Simulation summary

Compound & Symmetry & Case & lab value & Theory & Remark & Result \\
\hline
TaNbP$_2$ & #44 & - & - & DFT (LDA) & without LO-TO splitting & highest optical phonon frequency at Γ 404 1/cm \\
Bi$_3$SbSe$_6$ & - & freestanding sheet & - & rSCAN & doubtful: it includes the strain energy of another functional's geometry & formation energy from the elements -0.37 eV atom⁻¹ \\
Zr2MoRu3Si3 & Amm2 & -2% uniaxial strain along [100] & - & DFT-r2SCAN & - & unit-cell parameter a 3.646 Å; unit cell dimension b 11.07 Å; cell length c 6.744 Å; crystal density 8.123 g cm⁻³; average distance from each atom to its closest neighbor 2.527 Å; smallest first-neighbour distance of silicon 2.377 Å \\
MgGeN$_2$ & #166 & - & - & DFT-PBEsol & doubtful & formation energy from the elements -0.48 eV atom⁻¹ \\
K$_2$CuBiBr$_6$ & #225 & - & - & DFT-PBE & - & lowest zone-center optical phonon frequency (negative if imaginary) -38.56 1/cm \\
HfWO$_5$ & #31 & under biaxial strain of -1% in the (010) plane & - & DFT-PBEsol & - & energy relative to the unstrained structure 4.060 meV atom⁻¹; mean in-plane stress (negative in compression) -4.372 GPa \\
rutile PtO$_2$ & - & - & - & vdW-DF-cx & - & atomic volume 11.0 Å3/atom \\
Cu$_2$SnS$_3$ & #9 & under biaxial strain of -2% in the (001) plane & Cu2SnS3 (Cc): a = 6.66, b = 11.54, c = 6.66 Å (powder, XRD, on the paper's own axes); unstrained Cu2SnS3 (monoclinic, Cc): density = 4.708 g/cm³ (single crystal, X-ray density) & DFT-PBE & - & unit-cell parameter a 6.575 Å; unit cell dimension b 11.39 Å; cell length c 6.814 Å; crystal density 4.710 g cm⁻³; average distance from each atom to its closest neighbor 2.317 Å; smallest first-neighbour distance of tin 2.422 Å \\
IrCo$_2$Ni & #156 & - & - & DFT-r2SCAN & - & magnetization M 1.29 μ_B/atom \\
KPbCl3 & Pm-3m & - & - & LAK & - & formation energy from the elements -1.73 eV atom⁻¹ \\
NaMn$_3$Fe$_2$O$_8$ & #160 & 3 GPa & - & DFT-PBEsol & - & unit-cell parameter a 5.794 Å; cell length c 14.14 Å; crystal density 5.179 g cm⁻³; average distance from each atom to its closest neighbor 1.914 Å; mean Na-site bond distance (CN = 4) 2.048 Å \\
Ni$_3$Au$_3$Sn$_2$ & #166 & under biaxial strain of +1.5% in the (11$\bar{2}$0) plane & - & DFT-PBEsol & - & cell length c 23.97 Å; crystal density 13.07 g cm⁻³; average distance from each atom to its closest neighbor 2.591 Å; smallest first-neighbour distance of tin 2.484 Å; d$_{max}$ from Sn to its first coordination shell 2.941 Å; strain perpendicular to the (11$\bar{2}$0) plane -2.218 % \\
Al$_2$PAs & #160 & - & - & PET-OMAD-S (machine-learned potential) & - & atomic volume 21.6 Å3/atom \\
Sc2TaNbO8 & I-4 & -2% biaxial strain in the (001) plane & - & DFT-r2SCAN & - & strain perpendicular to the (001) plane 1.244 % \\
FeAu4 & R-3m & - & - & MACE-MPA-0 (machine-learned potential) & - & c$_{44}$ 19.26 GPa; Poisson's ratio (Voigt–Reuss–Hill average) 0.434; v$_L$ (polycrystal) 3.047 km s⁻¹; polycrystalline shear wave velocity 1.043 km s⁻¹; θ$_D$ from elastic constants 137.1 K \\
Cu$_4$AlVO$_8$ & #10 & - & - & RPBE & - & atomic volume 10.6 Å3/atom \\
Ru$_4$Rh$_2$CoCuAl$_8$ & #65 & - & - & SevenNet-l3i5 (machine-learned potential) & - & bulk elastic modulus 189 GPa \\
YSc$_2$In$_3$N$_6$ & #5 & - & - & DFT-HSE06 & - & calculated bandgap 2.71 eV \\
W$_4$Se$_5$Te$_3$ & #156 & under biaxial strain of -1.2% in the (0001) plane & - & PBE+D3(BJ) & - & atomic volume 21.0 Å3/atom \\
GeSb$_2$Te$_4$ & - & freestanding sheet & - & SCAN & doubtful & E$_{vac}$ − E$_{CBM}$ 4.91 eV \\
TaSbO$_5$ & #12 & - & - & DFT-PBE & - & lowest zone-center optical phonon frequency (negative if imaginary) -28.24 1/cm \\
hexagonal WSi$_2$ & - & - & WSi2 (I4/mmm): Poisson's ratio = 0.14, Debye temperature = 715 K & DFT-PBEsol & - & c$_{44}$ 144.4 GPa; Poisson's ratio (Voigt–Reuss–Hill average) 0.227; v$_L$ (polycrystal) 6.684 km s⁻¹; polycrystalline shear wave velocity 3.973 km s⁻¹; θ$_D$ from elastic constants 552.0 K \\
NbSi$_2$C$_2$Sn & #156 & - & - & DFT-PBEsol & - & atomic volume 14.7 Å3/atom \\
In$_4$Ga$_2$PAs$_5$ & #5 & - & - & r²SCAN+D3(BJ) & doubtful: it includes the strain energy of another functional's geometry & formation energy from the elements -0.38 eV atom⁻¹ \\
InGa$_2$AlO$_6$ & #146 & under biaxial strain of -0.5% in the (0001) plane & - & DFT-PBE & - & conduction-band effective mass 0.24 m_e \\
Cd2InPO2 & I4/mmm & - & - & revTPSS & - & density of electronic states g(E) within roughly 0.2 eV on either side of the Fermi level 0.099 states/eV per atom \\
KNa$_2$NiF$_5$ & #127 & - & - & DFT-r2SCAN & - & magnetization M 0.22 μ_B/atom \\
tetragonal CsO$_2$ & - & - & - & DFT-PBEsol & - & lowest zone-center optical phonon frequency (negative if imaginary) 129.9 1/cm \\
ZrSi$_3$O$_8$ & #115 & under biaxial strain of -1.5% in the (001) plane & - & rigid-ion Morse (force field) & - & energy relative to the unstrained structure 2.626 meV atom⁻¹; mean in-plane stress (negative in compression) -1.391 GPa \\
Li2CdCrF7 & Ima2 & - & - & PBE+U & - & atomic volume 13.7 Å3/atom \\
Pb$_3$In$_2$O$_6$ & #139 & - & - & DFT-r2SCAN & - & atomic volume 16.0 Å3/atom \\
BaSrCu$_4$O$_4$ & #119 & - & - & revPBE & - & calculated minimum vertical band gap 1.692 eV \\